Calculated properties

compound; symmetry; case; theory; remark; result; measured
CuO2F; C2221; on the lattice of AuO2F; LDA; doubtful: it relaxed to a cell whose proportions differ from the given one's by over 8%; calculated energy gap 0.14 eV; -
Ge₂Ni₂Np; P4/mmm; [001] axis strained uniaxially by +1%; HSE06; -; calculated energy gap 0.00 eV; -
C₇H₃F₂P; P2₁/m; -; rVV10; -; "arithmetic mean of the Voigt and Reuss shear moduli 3.43 GPa; Young's modulus (Voigt–Reuss–Hill average) 9.27 GPa; Poisson's ratio (Voigt–Reuss–Hill average) 0.351"; -
BrRhSe; P3m1; lattice parameters set to RhTeBr values; rev-vdW-DF2; -; bulk modulus 14 GPa; -
Cd₅SSeTe₃; R3m; -; PET-MAD-S 1.6 (machine-learned potential); -; cell volume per atom 31.8 Å3/atom; -
H₇N₃O₂Sn₂; P1̄; -; r²SCAN+D3(BJ); doubtful; directionally averaged hole effective mass (harmonic mean) 1.578 m_e; -
AgO₂Sb; R3̄m; -; r2SCAN; -; cell volume per atom 15.5 Å3/atom; -
Hf₃O₈Ti; R3̄m; -; HSE06; -; calculated min. direct gap 3.676 eV; -
Zn2In2GaGe; P-1; P-1 order with 67% unlike pairs; PET-OMAD-S (machine-learned potential); -; cell volume per atom 19.5 Å3/atom; -
LaTa2Si2; I4/mmm; -; PET-OMAD-S (machine-learned potential); -; lowest optical phonon frequency at Γ (imaginary shown as negative) 117.3 1/cm; -
AgBiF₆Rb₂; Fm3̄m; -; HSE06; -; heat of formation -2.34 eV per atom; -
Au₄LiMnZn₂; P4/mmm; lattice parameters set to MnFeAu₄Zn₂ values; PBEsol; -; "density of states within about 0.2 eV of the Fermi energy 0.370 states/eV per atom; spin polarisation in the vicinity of the Fermi level -18.02 %; largest local magnetic moment (spin contribution) 3.774 μ_B"; -
B₃CTi₄; Pm3̄m; -; PBEsol; -; "density of states within about 0.2 eV of the Fermi energy 0.499 states/eV per atom; arithmetic mean of the Voigt and Reuss shear moduli 114.2 GPa; Young's modulus (Voigt–Reuss–Hill average) 288.3 GPa; c11 465.2 GPa; c12 70.88 GPa; c44 77.89 GPa"; -
LiNbO₂; P6₃/mmc; [11̄00] axis strained uniaxially by -1.5%; LDA (VWN); -; calculated min. direct gap 1.561 eV; -
BrMgSbTe₂; C2/m; -; r2SCAN; -; "S-wave velocity of the polycrystalline material 1.716 km/s; Debye temperature from elastic constants 177.9 K"; -
SiGeS4; I-4; -; LDA; -; directionally averaged hole effective mass (harmonic mean) 1.182 m_e; -
S₃Se₃SnTiZr; R3; -; r²SCAN+D3(BJ); -; calculated energy gap 0.35 eV; -
HgSe; P3₂21; -; HSE06; doubtful: two programs disagree under PBEsol; electron effective mass m* 0.51 m_e; HgSe (zinc blende, F-43m): electron mass 0.03 m_e
Al₂BCu₄InS₈; C2; (001) biaxial strain, ε = -1%; PET-OMAD-S (machine-learned potential); -; cell volume per atom 17.3 Å3/atom; -
As₅B₆Sb; Cm; under biaxial strain of +2% in the (001) plane, other dimensions fixed; CHGNet 0.3.0 (machine-learned potential); -; "strain energy 10.55 meV per atom; average of the two in-plane principal stresses (tension taken as positive) 5.745 GPa"; -
C₃Si₅; P4̄m2; 1.5 GPa; PBEsol; -; calculated energy gap 0.00 eV; -
GeOPb₃; Pm3̄m; -; MACE-MPA-0 (machine-learned potential); without LO-TO splitting; maximum zone-center phonon frequency (no LO-TO splitting) 97 1/cm; -
MgNi₂Te₃; P6₃22; (0001) biaxial strain, ε = +0.8%; MGGAC; -; density of states within about 0.4 eV of the Fermi energy 0.574 states/eV per atom; -
Cd5Mg2S6Se; R3m; -; PBEsol; -; electron effective mass m* 0.15 m_e; -
FePtCuNi2; Cm; R3m order with 20% unlike pairs; MACE-MPA-0 (machine-learned potential); -; cell volume per atom 12.7 Å3/atom; -
MoO₆W; -; 2D slab, biaxial in-plane strain ε = -1%; r2SCAN; -; "mean nearest-neighbor separation 1.774 Å; thickness d from the bottommost to the topmost atom 6.415 Å; minimum first-shell coordination distance d_min of O 1.669 Å; maximum first-shell O–neighbour separation r_max 1.986 Å"; -
CuNbSb₃Ta; I2₁2₁2₁; -; HSE06; doubtful: it includes the strain energy of another functional's geometry; heat of formation -0.21 eV per atom; -
RbTmO2; R-3m; -; PBEsol; -; cell volume per atom 16.3 Å3/atom; volume 16.57 Å³/atom (diffraction)
Al₅MoRh₄; P4/mmm; -; r2SCAN; -; "S-wave velocity of the polycrystalline material 3.589 km/s; Debye temperature from elastic constants 499.5 K"; -
CaPRh; P4₂/mmc; -; PBEsol; doubtful; "reflectivity at 589 nm 53.20 %; refractive index at 589 nm 1.384; extinction coefficient k at 589 nm 2.479"; -
Ag₅NbZn₄; P4/mmm; -; r2SCAN; -; "ρ 9.332 g/cm3; mean nearest-neighbor separation 2.770 Å; unit-cell parameter a 2.852 Å; c-axis lattice parameter 19.55 Å; mean bond length between the Nb site and its 12 nearest neighbours 2.935 Å"; -
CuNb₇; I4/mmm; -; GFN1-xTB (tight binding); -; cell volume per atom 18.4 Å3/atom; -